Compound; Symmetry; Case; Theory; Remark; Result; experiment
Al2 Bi1 O6 Sc1; R3; +1% biaxial strain in the (0001) plane; SevenNet-l3i5 (machine-learned potential); -; atomic volume 10.8 Å^3/atom; -
Cr2 O3 S3; Cmm2; on the lattice of Mo2O3S3; DFT (LDA); doubtful; near-Fermi-level density of states (DOS, window half-width ≈ 0.2 eV) 0.178 states/eV per atom; -
Co1 O3 Sb1; P4mm; -; DFT (LDA); doubtful: it includes the strain energy of another functional's geometry; formation energy from the elements -1.26 eV per atom; -
InGa2P3; Cc; -; PET-OMAD-S (machine-learned potential); -; formation energy from the elements -0.33 eV per atom; -
Al3 B1 N4; P-43m; +2.4% biaxial strain in the (001) plane; DFT-r2SCAN; -; m_e* 0.48 mₑ; -
Fe1 Ni3 Pd2; P4mm; -; MACE-MPA-0 (machine-learned potential); -; "Voigt–Reuss–Hill shear modulus 74.98 GPa; VRH Young's modulus 197.6 GPa; elastic constant C11 291.5 GPa; elastic constant C12 97.57 GPa; elastic constant C13 158.1 GPa; elastic constant C33 216.8 GPa"; -
As1 H1 Te3; R-3; -; vdW-DF; -; near-Fermi-level density of states (DOS, window half-width ≈ 0.2 eV) 0.604 states/eV per atom; -
Be1 O2 Zn1; Pmn21; -3% biaxial strain in the (001) plane, other dimensions held; SevenNet-l3i5 (machine-learned potential); -; "E(ε) − E(0) 22.14 meV/atom; direction-averaged in-plane stress σ_ip (positive for tension) -13.48 GPa"; -
Mg1 Te3 Zn2; Imm2; +3% biaxial strain in the (001) plane; DFT-r2SCAN; -; "a 4.525 angstrom; lattice parameter b 13.62 angstrom; length of lattice vector c 6.029 angstrom; mass per unit volume 4.807 g cm⁻³; mean NN distance 2.689 angstrom; shortest Mg–neighbor distance in the first coordination shell 2.788 angstrom"; -
Ca1 O8 V2 Zr1; I-4m2; -; DFT-r2SCAN; -; maximum atom-resolved spin moment 0.000 Bohr magnetons; -
ordered Si0.5Ge0.5; Cc; -1% biaxial strain in the (010) plane; GFN1-xTB (tight binding); -; atomic volume 22.8 Å^3/atom; -
RuNiCu2; P4/mmm; -; DFT-PBEsol; -; "Drude plasma energy ħω_p along the c axis 4.424 eV; orientationally averaged ρλ figure of merit 7.123 10⁻¹⁶ Ω m²; ρ_0λ within the basal plane 6.969 10⁻¹⁶ Ω m²; ρλ product along [001] 7.452 10⁻¹⁶ Ω m²"; -
BaSeS; Cc; -; PBE+D3(BJ); -; formation energy from the elements -1.50 eV per atom; -
C2 Hf1 Si1; Cm; -; DFT (LDA); -; "mass per unit volume 7.924 g cm⁻³; mean NN distance 1.944 angstrom; a 27.00 angstrom; lattice parameter b 3.254 angstrom; length of lattice vector c 5.511 angstrom; conventional-cell β 93.32 deg"; -
calcium ruthenium trioxide; Pm-3m; on the lattice of SrRuO3; DFT-HSE06; -; maximum atom-resolved spin moment 1.143 Bohr magnetons; -
La4FeCuO8; Cmmm; +0.8% biaxial strain in the (010) plane; DFT-PBEsol; -; net spin moment 0.22 μ_B/atom; -
ordered In1.5Ga1.5N2As; Cm; +2% biaxial strain in the (001) plane; DFT-PBEsol; -; "longest Ga bond length in the first coordination shell 2.340 angstrom; out-of-plane strain normal to (001) -1.987 %"; -
Ba1 Cl2 Na4 S2; P4/mmm; -; SCAN; doubtful: it includes the strain energy of another functional's geometry; formation energy from the elements -1.69 eV per atom; -
cuprite (dicopper oxide); -; +2.4% biaxial strain in the (001) plane, other dimensions held; DFT (LDA); -; theoretical min. direct gap 0.526 eV; unstrained Cu2O (cuprite, Pn-3m): band gap = 2.17 eV
B2AsSb; R3m; +2% uniaxial strain along [0001]; DFT-PBEsol; -; atomic volume 15.9 Å^3/atom; -
Ir1 Si4 Ti3; Pm; -2% uniaxial strain along [001]; DFT-r2SCAN; -; near-Fermi-level density of states (DOS, window half-width ≈ 0.2 eV) 0.473 states/eV per atom; -
BaSrTi2O6; Amm2; -; GW (G₀W₀@PBE); -; theoretical min. direct gap 3.535 eV; BaSrTi2O6 (alloy, Pm-3m): smallest direct gap = 3.96 eV (film, optical transmittance)
ordered ZnSn0.5Ge0.5O3; R3; -; rigid-ion Morse (force field); without LO-TO splitting; ω_max(Γ) 842 1/cm; -
cubic lead titanium oxide; -; at 2.5 GPa; PET-OMat-S+D3(BJ) (machine-learned potential); -; atomic volume 12.1 Å^3/atom; PbTiO3 (P4mm) at ambient pressure: volume = 12.68 Å³/atom (298 K, diffraction)